First-principles data

When Ti4ON3 [Pm-3m] is calculated with r2SCAN, the interband part of Im ε(ω) at a photon energy of 3 eV is 2.0 and the interband part of Im ε(ω) at a photon energy of 5 eV is 4.9.

When RbMnSn2Cl8 [P-1] is calculated with HSE06, the largest absolute integrated magnetization in any Mn atomic sphere is 3.74 μB.

When KLuMo2O8 [Pbcn] is calculated with r2SCAN, the occupation n_3p per K atom is 6.0, the potassium 3p band centre (filled states only, valence band top at zero) is -10.90 eV, the occupation n_5d per Lu atom is 1.1, the lutetium 5d band centre (filled states only, valence band top at zero) is -3.05 eV, the occupation n_4f per Lu atom is 14 and the lutetium 4f band centre (filled states only, valence band top at zero) is -1.70 eV.

We ran r2SCAN on CrZn4 [I4/m] and found that its perceptual lightness L* is 83, its color coordinate a* is -2, its CIELAB b* is 2 and its C* (CIELAB color) is 2.

When La5In2Ge [Pbam] is calculated with r2SCAN, the (ρλ)_max (worst transport axis) is 52.8 ×10⁻¹⁶ Ω m².

When C7H4N3OTl [P-1] is calculated with r2SCAN+rVV10, the atomic volume is 11.6 Å3/atom. When C7H4N3OTl (P-1) is measured, the volume is 12.14 Å³/atom (120 K, diffraction).

When ErPtAs [P63/mmc] is calculated with r2SCAN, the (ρλ)_max (worst transport axis) is 45.8 ×10⁻¹⁶ Ω m².

We ran r2SCAN on Y3RuRh [P21/c] and found that its N_4d(E_F) of Y in states/(eV·Y atom) is 0.58, its N_4d(E_F) of Ru in states/(eV·Ru atom) is 0.48 and its N_4d(E_F) of Rh in states/(eV·Rh atom) is 0.29.